Computed values

We ran r2SCAN, from the optical spectrum on 4Hb-TaSe2 (wavelength: 633, thickness: 200) and found that its plasma frequency of the Drude term is 3.22 eV.
When LiHf2Rh3 (P-3m1) (wavelength: 633, thickness: 10) is calculated with PBEsol, from the optical spectrum, the plasma frequency of the Drude term is 4.20 eV.
We ran r2SCAN, from the optical spectrum on tetragonal Pd5HgIn4 (P4/mmm) and found that its plasma frequency of the Drude term is 6.99 eV.
We ran r2SCAN+rVV10, from the optical spectrum on Cs2BiSe6 (R-3) and found that its plasma frequency of the Drude term is 2.01 eV.
When LiZnIn (Pmma) is calculated with r2SCAN, from the optical spectrum, the plasma frequency of the Drude term is 5.35 eV.
In the lab, ZrN (Fm-3m) shows a plasma energy of 8.08 eV (film, Drude-Lorentz fit to a published dielectric function). When rock-salt ZrN is calculated with r2SCAN+rVV10, from the optical spectrum, the plasma frequency of the Drude term is 8.93 eV.
We ran r2SCAN, from the optical spectrum on cubic Li2AuGa (F-43m) and found that its plasma frequency of the Drude term is 7.85 eV.
We ran r2SCAN, from the optical spectrum on HgNb3S6 (P-6m2) (wavelength: 555, thickness: 200) and found that its plasma frequency of the Drude term is 2.66 eV.
We ran PBEsol, from the optical spectrum on tetragonal SrIn4 (I4/mmm) (wavelength: 300, thickness: 10) and found that its plasma frequency of the Drude term is 4.29 eV.
We ran r2SCAN+rVV10, from the optical spectrum on orthorhombic CsHg2 (Imma) and found that its plasma frequency of the Drude term is 2.78 eV.
We ran r2SCAN, from the optical spectrum on tetragonal PdAuAl4 (P4/mmm) and found that its plasma frequency of the Drude term is 7.96 eV.
We ran r2SCAN, from the optical spectrum on Li3BaCu2Si2 (R-3m) (wavelength: 633, thickness: 10) and found that its plasma frequency of the Drude term is 4.11 eV.
We ran r2SCAN, from the optical spectrum on cubic LiSrHg2 (Fm-3m) and found that its plasma frequency of the Drude term is 6.19 eV.
We ran r2SCAN, from the optical spectrum on tetragonal ScTiN2 (I41/amd) and found that its plasma frequency of the Drude term is 5.49 eV.
When L12 Zr3In is calculated with r2SCAN, from the optical spectrum, the plasma frequency of the Drude term is 3.75 eV.
When YInTe (P4/nmm) is calculated with r2SCAN+rVV10, from the optical spectrum, the plasma frequency of the Drude term is 4.91 eV.
When cubic Li2NiSb (F-43m) is calculated with r2SCAN, from the optical spectrum, the plasma frequency of the Drude term is 5.37 eV.
When tetragonal CaCu2P2 (I4/mmm) is calculated with r2SCAN, from the optical spectrum, the plasma frequency of the Drude term is 2.93 eV.
When Y3Ru2Ge3 (Cmcm) (wavelength: 633, thickness: 10) is calculated with r2SCAN, from the optical spectrum, the plasma frequency of the Drude term is 2.20 eV.
We ran r2SCAN, from the optical spectrum on tetragonal LiCo2P2 (I4/mmm) and found that its plasma frequency of the Drude term is 3.90 eV.
We ran r2SCAN+rVV10, from the optical spectrum on ScNiC (P42/mmc) and found that its plasma frequency of the Drude term is 3.70 eV.
When cubic RbAu2 (Fd-3m) is calculated with r2SCAN, from the optical spectrum, the plasma frequency of the Drude term is 4.63 eV.
When tetragonal TaNbS (P4/nmm) is calculated with r2SCAN+rVV10, from the optical spectrum, the plasma frequency of the Drude term is 3.31 eV.
When Ti2Ni2In (P4/mbm) is calculated with r2SCAN+rVV10, from the optical spectrum, the plasma frequency of the Drude term is 3.55 eV.